r²SCAN+rVV10 gives Tl2CuBeCl6 (space group P21/m) a ΔHf of -1.3 eV per atom.
r²SCAN predicts that Cd2PdO4 (space group Pbam) has a ΔHf of -1.0 eV per atom.
r²SCAN predicts that Mg2Si (space group Pnma) has a ΔHf of -0.1 eV per atom. In experiments on Mg2Si (Fm-3m), the formation enthalpy is -67 kJ/mol.
r²SCAN predicts that Sr2H3(NH2) (space group Imm2) has a ΔHf of -0.5 eV per atom.
r²SCAN+U predicts that CuCrF6 (space group P-31c) has a ΔHf of -2.4 eV per atom.
r²SCAN gives LiGaSn (space group P63mc) a ΔHf of -0.3 eV per atom.
r²SCAN predicts that wurtz-stannite AgCd2GaS4 has a ΔHf of -0.7 eV per atom.
r²SCAN gives SnNbF7 (space group P21/m) a ΔHf of -3.1 eV per atom.
r²SCAN gives NbBeAlH8 (space group P-42m) a ΔHf of 0.1 eV per atom.
r²SCAN predicts that ScZrIn2 (space group P4/mmm) has a ΔHf of -0.5 eV per atom.
r²SCAN+U+rVV10 gives ScTi8Cl18 (space group P2/m) a ΔHf of -1.9 eV per atom.
r²SCAN+rVV10 gives Ag2PbSnS4 (space group I222) a ΔHf of -0.4 eV per atom.